Relaxed structures from a DFT study of interstitial Ru in MgAl2O4 (Fd-3m)

They can include metastable forms and reference structures, such as a clean host or a free molecule. Learned potentials proposed many of the starting structures, and made any amorphous part.

A periodic cell (Al24Mg12O48Ru, charge +5, net moment 3 μB), relaxed in HSE06 with forces of up to 0.19 eV/Å left:
85
Lattice="-8.0847 -4.0424 4.0424 -4.0424 4.0424 8.0847 -4.0424 8.0847 -4.0424" pbc="T T T"
Al -5.967 8.024 -2.054
Al -3.964 6.014 -2.044
O -5.833 6.154 -1.887
O -9.868 3.9 -0.156
Al -2.017 1.94 -0.057
O -4.054 6.109 -0.112
O -5.868 7.963 -0.108
O -7.93 5.945 -0.029
Al -5.927 6.021 0.011
O -3.956 1.837 0.095
Al -8.004 3.987 0.051
O -6.133 4.131 0.118
Mg -11.063 4.964 0.943
Mg -7.021 0.958 0.978
Mg -7.017 9.06 1.015
O -2.219 1.747 1.821
O -3.923 -0.114 1.901
O -10.14 1.858 1.883
O -7.935 4.171 1.907
O -6.118 5.94 1.882
Al -7.962 6.055 1.923
Al -4.071 1.944 2
Al -6.007 3.999 2.022
Al -10.029 8.129 2.001
O -8.129 -0.181 2.094
O -4.1 3.857 2.143
O -9.917 6.14 2.097
O -8.171 7.932 2.147
O -5.949 2.061 2.152
O -12.149 3.93 2.157
Mg -9 2.94 2.978
Mg -4.965 7.016 3.024
Mg -5.241 -0.902 3.136
O -8.148 -1.952 3.935
O -9.949 -0.193 3.943
Al -8.101 -0.052 3.942
O -4.129 2.052 3.921
O -5.935 3.884 3.92
O -8.11 6.145 3.93
Al -12.113 3.897 4.028
Al -4.046 3.963 4.031
Ru -9.984 5.991 4.027
O -10.004 7.96 3.96
Al -7.946 8.14 4.037
Al -6.059 2.009 4.053
O -10.164 4.099 4.125
O -11.956 6.153 4.135
O -6.085 8.162 4.113
O -7.885 9.987 4.13
O -7.994 1.819 4.195
Al -11.839 8.214 4.154
O -6.27 0.1 4.254
Mg -11.06 0.932 5.058
Mg -6.993 4.961 5.104
O -11.936 4.138 5.893
O -3.853 4.088 5.918
O -10.142 5.889 5.946
O -7.901 8.149 5.904
O -6.154 1.892 5.959
Al -8.046 1.994 6.043
O -12.099 7.989 5.977
Mg -11.727 9.95 5.965
Al -10.058 3.923 6.123
Al -12.105 5.995 6.102
Al -14.132 8.014 6.068
O -9.937 2.054 6.195
O -8.17 3.852 6.189
O -13.946 6.143 6.155
O -5.898 6.123 6.155
O -7.905 0.056 6.304
Mg -9.295 -1.208 6.86
Mg -5.009 2.986 7.074
Mg -9.029 7.104 7.077
O -12.132 6.169 7.932
O -9.937 3.836 7.982
O -8.101 1.938 8.055
Al -10.097 1.963 8.082
Al -8.038 4.028 8.069
Al -14.068 6.029 8.079
O -9.962 0.037 8.19
O -11.938 1.809 8.186
O -6.156 4.083 8.162
O -10.078 1.843 9.995
Al -12.091 1.952 10.093
Al -14.091 3.986 10.073

A periodic cell (Al24Mg12O48Ru, charge +4, net moment 2 μB), relaxed in HSE06 with forces of up to 0.35 eV/Å left:
85
Lattice="-8.0847 -4.0424 4.0424 -4.0424 4.0424 8.0847 -4.0424 8.0847 -4.0424" pbc="T T T"
Al -5.961 8.023 -2.051
Al -3.963 6.013 -2.044
O -5.838 6.153 -1.895
O -9.868 3.91 -0.155
Al -2.017 1.94 -0.056
O -4.064 6.111 -0.119
O -5.865 7.96 -0.118
O -7.921 5.936 -0.034
Al -5.928 6.026 0.008
O -3.957 1.838 0.093
Al -8.004 3.992 0.059
O -6.131 4.125 0.113
Mg -7.026 0.956 0.968
Mg -11.049 4.98 0.962
Mg -7 9.063 1.006
O -2.217 1.751 1.822
O -3.927 -0.116 1.898
O -10.132 1.865 1.891
O -7.929 4.161 1.91
O -6.107 5.932 1.873
Al -4.071 1.944 1.997
Al -6.007 4 2.018
Al -7.958 6.056 1.976
Al -10.003 8.122 2.003
O -8.128 -0.181 2.1
O -5.948 2.057 2.147
O -12.151 3.927 2.141
O -4.101 3.857 2.136
O -9.901 6.16 2.084
O -8.149 7.95 2.117
Mg -9.019 2.965 3.009
Mg -4.98 7.016 3.028
Mg -5.229 -0.913 3.155
O -8.147 -1.953 3.938
O -9.946 -0.192 3.949
Al -8.097 -0.052 3.949
O -4.127 2.049 3.915
O -5.927 3.881 3.919
O -8.04 6.177 3.901
O -9.957 8.018 3.944
Al -12.085 3.922 4.027
Al -4.032 3.965 4.033
Ru -9.996 6.01 4.026
Al -7.954 8.105 4.038
Al -6.059 2.01 4.053
O -12.02 6.126 4.145
Al -11.766 8.186 4.15
O -6.074 8.172 4.124
O -7.878 9.98 4.136
O -7.993 1.816 4.196
O -10.191 4.04 4.16
O -6.267 0.104 4.25
Mg -11.067 0.942 5.049
Mg -7.014 4.98 5.076
O -11.959 4.13 5.916
O -3.864 4.092 5.932
O -7.894 8.152 5.921
O -6.153 1.892 5.953
Al -8.046 1.987 6.048
O -10.162 5.888 5.953
O -12.107 7.991 5.959
Mg -11.731 9.944 5.955
Al -10.065 3.925 6.084
Al -12.108 5.985 6.09
Al -14.136 8.016 6.066
O -9.938 2.042 6.199
O -8.161 3.847 6.189
O -13.956 6.15 6.164
O -5.902 6.121 6.159
O -7.904 0.046 6.305
Mg -9.309 -1.201 6.888
Mg -5.01 2.974 7.083
Mg -9.041 7.092 7.06
O -12.138 6.177 7.93
O -9.936 3.832 7.972
O -8.108 1.914 8.051
Al -10.102 1.959 8.076
Al -8.045 4.029 8.06
Al -14.071 6.031 8.084
O -10.039 0.036 8.189
O -11.95 1.819 8.193
O -6.16 4.081 8.164
O -10.08 1.847 9.996
Al -12.097 1.951 10.096
Al -14.092 3.992 10.074

A periodic cell (Al24Mg12O48Ru, charge +3, net moment 1 μB), relaxed in HSE06 with forces of up to 0.25 eV/Å left:
85
Lattice="-8.0847 -4.0424 4.0424 -4.0424 4.0424 8.0847 -4.0424 8.0847 -4.0424" pbc="T T T"
Al -4.036 6.083 -2.035
O -6.053 6.205 -1.908
O -9.971 3.962 -0.079
O -4.177 6.219 -0.127
O -6.082 8.011 -0.124
Al -2.044 2.041 -0.018
Al -8.085 4.013 0.041
Al -6.017 6.041 0.003
O -3.973 1.906 0.101
O -6.188 4.205 0.129
O -7.981 6.098 0.127
Mg -7.06 0.997 1.043
Mg -11.113 5.095 0.989
Mg -6.315 8.526 1.779
Al -1.991 0.055 1.95
O -10.215 1.907 1.9
O -2.169 1.923 1.881
O -7.966 4.192 1.918
O -6.181 6.071 1.911
Al -10.107 0.008 2.045
O -3.953 0.134 1.969
Al -4.077 2.091 1.966
Al -6.063 4.059 2.045
O -8.222 -0.111 2.123
O -5.981 2.173 2.131
O -12.262 3.955 2.138
Al -8.114 6.034 2.082
O -9.992 6.165 2.149
O -8.204 7.981 2.062
O -4.171 3.96 2.153
Mg -4.459 -1.761 2.269
Mg -9.096 3.029 3.029
Mg -4.949 6.954 3.159
O -8.226 -1.898 3.94
O -10.027 -0.097 3.931
O -4.193 2.052 3.891
O -5.952 3.938 3.948
O -8.175 6.185 3.942
O -9.931 7.931 3.892
Al -8.122 -0.016 4.028
Ru -4.108 0.071 4.035
Al -6.142 2.077 4.047
Al -12.081 4.076 4.018
Al -10.094 6.04 4.044
O -6.187 8.232 3.998
O -7.994 1.884 4.149
Al -4.033 4.004 4.089
Al -8.081 8.092 4.085
O -6.099 0.132 4.198
O -10.223 4.138 4.182
O -12.005 5.974 4.165
O -7.989 10.004 4.168
Mg -10.98 9.012 4.932
Mg -11.128 1.023 5.051
Mg -7.08 5.043 5.083
O -12.174 4.17 5.936
O -7.997 0.101 5.959
O -6.233 1.907 5.984
O -3.96 4.123 5.978
O -10.233 5.952 5.959
O -7.978 8.211 5.952
Al -6.13 -0.006 6.089
Al -8.119 2.007 6.06
Al -10.12 4.036 6.082
Al -12.094 6.135 6.078
O -10.014 2.124 6.199
O -8.217 3.902 6.177
O -5.973 6.198 6.161
O -13.972 6.258 6.213
O -12.213 8.15 6.206
Mg -9.14 -1.041 7.08
Mg -5.074 3.015 7.067
Mg -9.116 7.091 7.081
O -10.032 3.919 7.963
Al -8.12 4.071 8.033
O -12.199 6.205 7.982
Al -10.153 1.984 8.085
O -8.227 2.143 8.131
Al -14.133 6.131 8.121
O -10.23 0.077 8.205
O -6.221 4.157 8.18
O -12.004 1.84 8.251
O -10.276 1.877 9.998
Al -10.171 -0.01 10.11
Al -12.136 2.01 10.141

A periodic cell (Al24Mg12O48Ru, charge +2), relaxed in HSE06 with forces of up to 0.22 eV/Å left:
85
Lattice="-8.0847 -4.0424 4.0424 -4.0424 4.0424 8.0847 -4.0424 8.0847 -4.0424" pbc="T T T"
Al -4.023 6.091 -2.029
O -5.919 6.191 -1.957
Al -6.024 8.113 -2.019
O -9.962 3.98 -0.126
O -4.126 6.191 -0.131
O -5.918 7.958 -0.146
Al -2.055 2.057 0.013
Al -8.066 4.038 -0.021
Al -5.999 6.055 -0.021
O -3.978 1.915 0.114
O -6.181 4.182 0.083
O -7.959 6.057 0.09
Ru -7.943 8.182 0.086
Mg -7.077 1.013 0.998
Mg -11.094 5.065 1.013
Mg -7.699 9.91 1.81
O -10.215 1.937 1.887
O -2.158 1.936 1.906
O -7.978 4.167 1.88
O -6.178 5.953 1.887
Al -10.101 0.016 2.014
O -3.956 0.119 2.008
Al -4.057 2.072 1.98
Al -6.072 4.058 1.998
O -8.183 -0.12 2.137
O -5.963 2.142 2.123
O -12.223 3.945 2.104
O -4.17 3.944 2.112
Al -8.067 6.038 2.051
O -9.967 6.184 2.127
O -8.174 7.99 2.14
Al -10.137 8.058 2.062
Mg -5.255 -1.201 2.844
Mg -9.085 3.037 3.025
Mg -5.085 7.113 2.987
O -8.198 -1.925 3.913
O -10.003 -0.1 3.922
O -4.168 2.144 3.926
O -5.969 3.932 3.914
O -8.176 6.186 3.929
O -9.965 7.977 3.931
Al -8.111 -0.014 4.037
Al -6.11 2.062 4.008
Al -12.11 4.067 4.05
Al -4.062 4.08 3.997
Al -10.093 6.059 4.048
O -7.951 10.016 4.005
O -10.193 4.158 4.145
O -11.987 5.965 4.145
Al -8.061 8.07 4.079
O -6.076 0.108 4.151
O -7.96 1.89 4.158
O -6.161 8.215 4.165
Mg -11.119 1.024 5.043
Mg -7.083 5.052 5.045
Mg -11.089 9.094 5.041
O -7.956 0.106 5.941
O -3.963 3.98 5.938
O -11.991 4.159 5.949
O -10.196 5.953 5.949
O -7.969 8.234 5.941
O -6.086 1.903 5.953
Al -12.105 6.062 6.049
Al -14.11 8.068 6.034
Al -8.093 2.016 6.071
Al -10.103 4.045 6.05
O -9.99 2.128 6.16
O -8.18 3.916 6.177
O -13.973 6.204 6.195
O -5.974 6.163 6.186
O -12.221 8.015 6.165
Mg -9.106 -1.035 7.087
Mg -9.101 7.097 7.054
Mg -5.224 3.147 7.207
Al -10.148 1.992 8.025
O -8.2 2.132 7.986
O -10.004 3.904 7.989
O -12.203 6.194 7.971
Al -8.132 4.052 8.074
Al -14.077 6.089 8.103
O -10.245 0.097 8.159
O -12.084 1.897 8.176
O -6.267 4.214 8.258
O -10.349 1.809 9.905
Al -12.197 2.004 10.077

A periodic cell (Al24Mg12O48Ru, charge +1, net moment 1 μB), relaxed in HSE06 with forces of up to 0.12 eV/Å left:
85
Lattice="-8.0847 -4.0424 4.0424 -4.0424 4.0424 8.0847 -4.0424 8.0847 -4.0424" pbc="T T T"
Al -4.125 6.098 -2.004
O -6.021 6.207 -1.892
O -4.197 6.238 -0.11
O -6.015 8.017 -0.08
Al -2.105 2.063 -0.023
O -10.018 3.966 -0.013
Al -8.05 4.099 0.02
Al -6.087 6.114 0.019
O -3.993 1.918 0.114
O -6.146 4.207 0.108
O -7.99 5.981 0.153
Mg -6.952 0.917 0.873
Mg -11.356 5.212 0.904
Mg -7.104 9.124 1.063
O -3.986 0.134 1.904
O -10.265 1.883 1.939
O -2.176 1.946 1.894
O -7.819 4.193 1.918
O -6.154 6.011 1.93
Al -2.101 0.034 2.037
Al -4.069 2.035 2.021
Al -5.995 4.114 2.03
O -8.218 0.061 2.122
O -4.15 3.938 2.133
O -12.386 4.003 2.122
Al -8.061 6.096 2.064
Al -10.131 8.086 2.054
O -6.065 2.133 2.152
Ru -10.015 3.952 2.236
O -10.026 6.148 2.171
O -8.229 7.987 2.164
Mg -8.308 2.308 2.416
Mg -5.06 -1 3.056
Mg -5.078 7.106 3.078
O -8.29 -1.812 3.836
O -10.047 -0.086 3.919
O -4.167 2.132 3.932
O -5.927 3.935 3.952
O -8.229 6.199 3.959
O -10.032 7.978 3.96
Al -8.116 0.024 4.079
Al -6.038 2.012 4.111
Al -4.05 4.05 4.067
Al -12.201 4.095 4.092
Al -10.145 6.093 4.121
Al -8.129 8.104 4.067
O -6.185 0.088 4.189
O -7.943 1.888 4.21
O -12.074 6 4.209
O -6.221 8.224 4.168
O -8.017 10.03 4.181
O -10.312 4.209 4.254
Mg -11.138 1.067 5.02
Mg -7.117 5.029 5.022
Mg -11.147 9.091 5.084
O -7.994 0.079 5.97
O -6.176 1.9 5.99
O -12.058 4.194 6.028
O -3.95 4.178 5.99
O -10.261 5.974 6.026
O -8.029 8.23 5.961
Al -8.102 2.02 6.074
Al -10.113 4.017 6.057
Al -12.154 6.082 6.11
O -5.993 6.212 6.128
Al -6.138 8.085 6.07
O -10.004 2.103 6.184
O -8.197 3.922 6.175
O -14.061 6.209 6.241
O -12.27 7.989 6.24
Mg -9.147 -1.002 7.095
Mg -5.094 3.054 7.094
Mg -9.114 7.107 7.081
O -9.957 3.867 7.932
O -8.194 2.111 7.981
Al -10.098 1.993 8.082
Al -8.082 4.031 8.065
Al -14.209 6.069 8.102
O -12.259 6.21 8.125
O -10.24 0.11 8.239
O -12.021 1.933 8.208
O -6.209 4.198 8.186
O -10.248 1.938 10.018
Al -10.133 0.03 10.146
Al -12.168 2.056 10.07

A periodic cell (Al24Mg12O48Ru), relaxed in HSE06 with forces of up to 0.29 eV/Å left:
85
Lattice="-8.0847 -4.0424 4.0424 -4.0424 4.0424 8.0847 -4.0424 8.0847 -4.0424" pbc="T T T"
Al -4.05 6.078 -2.03
Al -6.029 8.096 -2.035
O -5.923 6.178 -1.931
Mg -5.064 3.035 -0.793
O -4.133 6.168 -0.153
O -10.042 3.961 -0.115
O -5.932 7.982 -0.147
Al -2.005 2.001 -0.028
Al -8.125 4.067 0.006
Al -6.055 6.079 -0.048
O -3.886 1.853 0.122
O -6.226 4.191 0.088
O -7.98 5.98 0.065
Mg -7.079 1.023 0.912
Mg -7.027 9.134 0.945
Mg -11.146 5.08 0.961
O -6.09 5.951 1.772
O -3.89 0.081 1.905
O -2.106 1.899 1.88
O -7.996 4.202 1.902
O -10.285 1.904 1.972
Al -4.022 1.999 1.988
O -5.943 2.143 2.034
Al -6.055 4.069 1.96
Al -8.007 6.097 1.955
O -9.995 6.268 1.999
O -8.179 8.034 2.036
O -8.199 -0.105 2.084
O -4.122 3.912 2.062
O -12.189 3.963 2.154
Mg -5.063 -1.013 2.975
Mg -9.14 3.11 3.053
Mg -5.176 7.018 3.078
O -7.586 6.263 3.707
Al -10.499 6.477 3.687
O -10.089 8.244 3.673
O -5.907 3.904 3.822
O -8.193 -1.886 3.901
O -10.022 -0.123 3.893
Al -6.083 2.043 3.919
O -4.139 2.12 3.863
Al -8.03 8.092 3.938
Al -8.11 0.026 3.968
O -6.183 0.155 4.035
Al -4.032 4.023 3.996
O -8.003 1.931 4.094
Al -12.126 4.042 4.08
O -12.136 6.007 4.154
O -6.136 8.296 4.166
O -7.986 9.992 4.17
O -10.191 4.217 4.309
Mg -11.106 1.03 5.021
Mg -6.873 4.915 5.073
Ru -9.013 5.971 5.131
Mg -11.107 9.089 5.087
O -6.164 1.986 5.805
O -7.975 0.117 5.87
Al -6.007 0.136 5.874
O -3.962 4.127 5.923
O -8.041 8.015 5.869
Al -8.081 2.012 6.04
O -12.117 4.111 5.965
Al -6.073 8.061 6.032
O -10.001 2.096 6.191
O -8.128 3.85 6.238
Al -10.198 3.974 6.207
Al -12.186 6.039 6.183
O -14.071 6.182 6.198
O -5.91 6.156 6.167
O -12.252 7.956 6.186
O -10.432 5.792 6.594
Mg -9.177 -0.94 6.992
Mg -5.059 2.984 7.052
O -8.185 2.059 7.98
Al -10.091 1.964 8.108
O -9.973 3.799 8.075
Al -8.054 3.977 8.098
Al -14.182 6.104 8.134
O -12.359 6.234 8.087
O -10.234 0.086 8.195
O -12.028 1.881 8.176
O -6.124 4.124 8.196
O -10.229 1.861 10.003
Al -10.133 -0.022 10.111
Al -12.119 2.016 10.081

A periodic cell (Al24Mg12O48Ru, charge -1, net moment 1 μB), relaxed in HSE06:
85
Lattice="-8.0847 -4.0424 4.0424 -4.0424 4.0424 8.0847 -4.0424 8.0847 -4.0424" pbc="T T T"
Al -4.011 6.058 -2.068
O -5.911 6.169 -1.984
O -4.103 6.161 -0.165
O -5.864 7.939 -0.211
Al -2.042 1.953 -0.076
O -9.965 3.968 -0.094
Al -6.041 6.087 -0.085
Al -8.058 4.078 -0.019
O -6.133 4.215 0.014
O -3.923 1.875 0.063
O -7.947 5.961 0.104
Mg -7.11 0.99 0.962
Mg -11.1 5.132 0.967
Mg -6.709 8.969 1.13
O -3.897 0.076 1.843
O -2.07 1.829 1.76
O -6.086 5.98 1.821
Al -1.971 -0.027 1.91
O -10.193 1.913 1.891
O -6.008 2.289 1.869
O -7.928 4.173 1.9
Al -5.958 4.156 1.869
Al -8.043 6.069 2.031
Al -3.983 1.965 2.05
O -12.169 3.921 2.075
O -4.099 3.916 2.109
O -8.176 -0.105 2.16
O -9.976 6.087 2.246
Al -10.423 7.918 2.192
O -7.926 7.869 2.236
Mg -9.168 3.1 2.972
Mg -5.038 7.043 3.048
Mg -5.05 -0.919 3.101
Al -6.429 2.345 3.62
O -3.389 2.252 3.839
O -5.959 4.079 3.794
O -8.283 -1.99 3.882
O -10.035 -0.139 3.889
Al -12.092 4.029 3.997
O -8.167 6.123 3.981
O -9.983 7.877 4.004
Al -8.033 8.052 4.041
Al -8.173 -0.097 4.09
O -8.09 1.906 4.133
Al -3.957 4.013 4.052
Al -10.062 6.011 4.104
O -7.932 9.971 4.13
O -10.221 4.131 4.187
O -12.025 5.942 4.164
O -6.09 8.208 4.176
O -6.413 -0.356 4.408
Ru -4.945 1.168 4.642
Mg -11.087 1.006 5.026
Mg -11.113 9.12 4.992
Mg -7.064 5.028 5.079
O -12.054 4.16 5.948
O -3.919 4.157 5.943
O -7.945 8.185 5.931
O -8.239 0.032 6.024
O -10.209 5.921 5.981
Al -8.174 1.96 6.128
Al -10.129 4.017 6.081
Al -12.093 6.097 6.073
O -5.952 6.179 6.121
O -10.051 2.144 6.191
O -8.211 3.89 6.151
O -13.958 6.239 6.223
O -12.194 8.011 6.176
O -6.395 1.677 6.309
Mg -5.035 2.895 6.946
Mg -9.067 7.066 7.056
Mg -9.353 -1.143 7.187
O -8.27 2.158 8.024
O -10.016 3.947 7.962
O -12.21 6.216 7.976
Al -10.115 2.064 8.143
Al -8.075 4.021 8.057
O -6.168 4.075 8.082
Al -14.118 6.087 8.088
O -12.003 1.917 8.212
O -10.137 0.24 8.264
Al -10.074 0.06 10.129
Al -12.125 2.011 10.11
O -10.227 1.969 10.06
Al -14.124 4.041 10.093

A periodic cell (Al24Mg12O48Ru, charge -2), relaxed in HSE06 with forces of up to 0.11 eV/Å left:
85
Lattice="-8.0847 -4.0424 4.0424 -4.0424 4.0424 8.0847 -4.0424 8.0847 -4.0424" pbc="T T T"
Al -4.027 6.039 -2.021
Al -5.94 8.118 -2.041
O -5.914 6.191 -1.897
Ru -9.038 5.381 -0.291
O -5.739 8.071 -0.169
O -4.114 6.155 -0.115
Al -1.963 2.056 -0.002
Al -6.13 6.163 -0.03
O -3.845 1.956 0.099
O -6.025 4.098 0.146
O -7.787 6.969 0.092
Al -7.807 3.724 0.289
Mg -7.166 8.845 0.891
Mg -11.066 5.109 1.034
Mg -7.094 1.091 1.051
O -3.75 0.171 1.819
Al -8.278 6.236 1.816
O -10.211 1.892 1.874
O -2.03 1.977 1.913
O -6.257 5.916 1.881
Al -10.089 0.013 2.013
Al -3.917 2.032 2.039
O -7.626 3.401 2.001
O -12.14 3.889 2.079
O -4.124 3.935 2.14
Al -5.969 4.045 2.058
O -8.194 -0.051 2.156
O -5.734 1.855 2.211
O -10.192 6.341 2.282
O -8.309 8.073 2.263
Mg -5.174 -0.495 2.845
Mg -5.105 7.08 2.98
Mg -9.108 2.97 3.05
O -8.185 -1.851 3.934
O -9.982 -0.068 3.938
O -5.91 3.931 3.932
O -8.235 6.159 3.903
O -4.088 2.152 3.972
Al -12.026 4.003 4.001
Al -4.033 4.075 4.038
Al -8.094 0.045 4.108
Al -6.045 2.043 4.092
O -11.97 5.841 4.113
Al -10.122 6.101 4.085
O -10.041 8.031 4.086
Al -8.143 8.064 4.091
O -7.989 1.942 4.237
O -10.152 4.133 4.165
O -6.198 8.156 4.152
O -8.027 9.921 4.192
O -6.24 0.194 4.275
Mg -7.06 5.083 5.013
Mg -11.088 1.033 5.079
Mg -11.235 9.144 5.207
O -12.4 7.742 5.717
O -11.983 4.096 5.94
O -3.957 4.212 5.877
O -8.033 0.197 6.041
O -6.181 1.999 6.016
O -10.223 5.944 5.968
Al -12.207 5.976 5.967
Al -14.194 7.912 5.961
O -7.942 8.165 5.981
Al -8.084 2.079 6.107
Al -10.093 4.074 6.083
O -14.134 5.977 6.09
Al -6.146 0.098 6.204
O -9.99 2.188 6.2
O -8.169 3.993 6.184
O -5.931 6.203 6.16
Mg -9.043 7.034 7.049
Mg -4.936 3.058 7.092
Mg -9.03 -0.988 7.208
O -14.445 7.802 7.779
O -12.284 6.08 7.86
O -8.191 2.204 7.996
O -9.968 4.019 7.99
Al -14.237 6.003 8.002
O -10.279 0.178 8.136
Al -10.115 2.095 8.095
Al -8.009 4.094 8.066
O -12.046 1.972 8.159
O -6.071 4.202 8.163
O -10.25 2.091 9.946
Al -12.106 2.072 10.098

A periodic cell (Al24Mg12O48Ru, charge +6, net moment 2 μB), relaxed in HSE06 with forces of up to 0.11 eV/Å left:
85
Lattice="-8.0847 -4.0424 4.0424 -4.0424 4.0424 8.0847 -4.0424 8.0847 -4.0424" pbc="T T T"
Al -2.04 4.067 -2.008
Al -4.018 6.109 -2.03
O -6.053 6.251 -1.888
O -9.943 3.924 -0.106
O -4.179 6.251 -0.122
O -6.227 8.014 -0.116
Al -2.081 2.066 0.003
Al -8.066 3.895 0.002
Al -5.973 5.986 0.02
O -4.009 1.888 0.132
O -6.2 4.174 0.093
O -8.002 6.167 0.061
Mg -7.04 0.959 1.042
Mg -11.072 5.077 0.969
O -10.247 1.939 1.891
O -2.21 1.923 1.933
Al -4.067 2.128 1.945
O -7.963 4.143 1.868
O -6.195 5.953 1.873
O -8.111 8.015 1.91
Mg -7.684 9.97 1.892
Al -1.95 0.085 1.973
Al -6.064 4.046 2.019
Mg -4.445 -1.88 2.145
O -4.018 0.075 2.126
O -12.263 3.968 2.142
Al -8.061 5.963 2.094
O -9.919 6.168 2.106
Al -10.179 8.005 2.065
O -8.223 -0.073 2.188
O -5.934 2.138 2.165
O -4.166 3.948 2.171
Mg -9.065 2.987 3.008
Mg -5.089 7.133 2.996
O -9.862 7.927 3.848
O -10.088 -0.094 3.947
O -5.929 3.917 3.945
O -8.119 6.203 3.907
O -8.245 -1.904 3.958
Ru -4.044 0.003 4.038
O -4.126 1.923 3.977
Al -6.155 2.104 4.019
Al -11.963 4.068 4.027
Al -4.063 4.197 4.036
Al -10.047 6.025 4.036
O -8.002 10.001 3.999
Al -8.249 -0.019 4.054
O -10.124 4.142 4.134
O -11.968 5.953 4.123
O -5.902 0.075 4.154
O -7.949 1.84 4.161
Al -8.03 8.06 4.155
O -6.191 8.219 4.163
Mg -10.904 8.955 4.953
Mg -11.148 1.062 5.073
Mg -7.05 5.066 5.057
O -7.951 0.081 5.94
O -6.074 1.839 5.926
O -3.961 3.959 5.929
O -11.99 4.123 5.893
O -10.195 5.949 5.918
Al -10.088 4.024 6.047
Al -12.103 5.998 6.03
O -8.031 8.266 5.974
Al -8.111 1.982 6.069
O -9.966 2.11 6.19
O -8.139 3.867 6.15
O -13.939 6.216 6.178
O -5.976 6.184 6.206
O -12.21 8.174 6.193
Mg -9.142 -1.029 7.112
Mg -9.12 7.067 7.067
Mg -5.267 3.178 7.17
O -12.174 6.124 7.943
O -9.98 3.915 7.96
Al -8.141 4.073 7.969
Al -10.189 2.025 8.053
O -8.168 2.132 8.124
Al -14.067 6.066 8.112
O -10.271 0.125 8.186
O -12.082 1.967 8.222
O -6.308 4.206 8.275
O -10.317 1.875 9.987
Al -10.107 0.003 10.104
Al -12.152 2.094 10.136

A periodic cell (Al24Mg12O48Ru, charge +6, net moment 2 μB), relaxed in DD-RSH-CAM with forces of up to 0.23 eV/Å left:
85
Lattice="-8.0847 -4.0424 4.0424 -4.0424 4.0424 8.0847 -4.0424 8.0847 -4.0424" pbc="T T T"
Al -2.046 4.067 -2.014
Al -4.028 6.097 -2.021
O -6.007 6.223 -1.917
O -9.944 3.923 -0.099
O -4.174 6.249 -0.125
O -6.163 8.006 -0.129
Al -2.08 2.055 0.003
Al -8.067 3.9 -0.001
Al -5.971 5.993 -0.003
Ru -7.981 8.105 0.015
O -4.002 1.87 0.138
O -6.2 4.181 0.088
O -7.964 6.193 0.061
Mg -7.041 0.967 1.031
Mg -11.079 5.075 0.975
O -10.259 1.933 1.881
O -2.205 1.905 1.913
O -7.959 4.16 1.857
O -6.186 5.947 1.862
O -8.13 8.009 1.903
Mg -7.658 9.962 1.877
Al -1.943 0.055 1.964
Al -4.065 2.113 1.953
Al -6.058 4.063 1.999
O -3.977 0.069 2.147
O -12.256 3.956 2.144
Al -8.055 5.977 2.083
O -9.926 6.167 2.125
Al -10.207 7.973 2.116
Mg -4.455 -1.868 2.163
O -8.228 -0.06 2.202
O -5.944 2.157 2.161
O -4.167 3.934 2.18
Mg -9.084 3.007 2.989
Mg -5.092 7.125 2.997
O -10.1 -0.097 3.944
O -5.929 3.942 3.938
O -8.127 6.212 3.898
O -9.869 7.924 3.867
O -8.24 -1.876 3.956
O -4.155 1.911 3.965
Al -6.183 2.17 3.983
Al -11.969 4.064 4.03
Al -4.057 4.199 4.041
O -7.993 9.982 3.969
Al -8.298 0.001 4.067
O -10.137 4.143 4.144
O -11.96 5.946 4.137
Al -10.046 6.016 4.053
Al -8.027 8.065 4.15
O -5.956 0.112 4.213
O -7.969 1.854 4.158
O -6.188 8.221 4.17
Mg -10.914 8.955 4.972
Mg -11.16 1.056 5.08
Mg -7.056 5.082 5.059
O -7.973 0.091 5.948
O -6.077 1.781 5.852
O -3.955 3.93 5.918
O -11.983 4.12 5.897
O -10.195 5.943 5.926
Al -12.107 5.975 6.033
O -8.017 8.256 5.96
Al -8.141 1.978 6.054
Al -10.095 4.025 6.053
O -9.975 2.116 6.196
O -8.136 3.854 6.154
O -13.927 6.234 6.19
O -5.967 6.189 6.211
O -12.226 8.205 6.211
Mg -9.159 -1.05 7.122
Mg -9.114 7.065 7.073
Mg -5.26 3.151 7.157
O -12.18 6.138 7.938
O -9.971 3.909 7.956
Al -8.131 4.061 7.965
Al -10.183 2.023 8.06
O -8.174 2.136 8.127
Al -14.075 6.071 8.108
O -10.272 0.134 8.191
O -12.073 1.962 8.234
O -6.297 4.194 8.261
O -10.324 1.874 9.99
Al -10.106 0.007 10.112
Al -12.151 2.124 10.141
